## rocksalt AgCl, at a pressure of 2 GPa
GGA-PBE results
computed band gap: 0.90 eV
measured: AgCl (Fm-3m) at ambient pressure: band gap = 3.2 eV (indirect)

## SrCaSn2O6 in No. 225
HSE06@PBE results
computed band gap: 3.33 eV

## Cd2ZnS3 in No. 119, ε_biax = +3% in the (001) plane
HSE06@PBE results
computed band gap: 2.11 eV

## Ga3AlN4 in Pm, -3% biaxial strain in the (001) plane
HSE06@PBE results
computed band gap: 3.97 eV
measured: Ga3AlN4 (alloy, P63mc): band gap = 3.95 eV (film, 106 nm, 300 K, spectroscopic ellipsometry)

## SrHfO3 in No. 63
GLLB-SC results
computed band gap: 7.03 eV
measured: SrHfO3 (cubic perovskite, Pm-3m): band gap = 6.1 eV

## TaVWN3 in Amm2, -2.4% uniaxial strain along [001]
r²SCAN results
computed band gap: 0.00 eV

## GeSn3C6 in R3m
LDA results
computed band gap: 0.00 eV

## Ga2Al3As5 in R3m
BLYP results
computed band gap: 0.46 eV

## Mo2FeB2 in No. 127, ε_[100] = +2%, uniaxial
GGA-PBEsol results
computed band gap: 0.00 eV

## GeSi2N4 in No. 9, ε_biax = -1% in the (010) plane
HSE06@PBE results
computed band gap: 4.67 eV

## AuPdIn in F-43m
GGA-PBE results
computed band gap: 0.00 eV

## Li5SbO in No. 216, lattice parameters set to Li5BiO values
GGA-PBEsol results
computed band gap: 0.71 eV

## α-CsCl in Pm-3m
GW (G₀W₀@PBE) results
computed band gap: 7.48 eV
measured: band gap = 8.4 eV (approximate, exciton absorption not clearly separated, optical absorption)

## CdSnHg2Se4 in No. 47, lattice parameters set to CdSnHg2S4 values
WC results
computed band gap: 0.00 eV

## S in P3121
r²SCAN results
computed band gap: 2.48 eV
measured: S (native sulfur, Fddd): band gap = 2.6 eV (approximate)

## Ca2Cd2SbAsI2 in No. 42, +1.2% shear deformation between [001] and [100]
PBE0@PBE results
computed band gap: 2.38 eV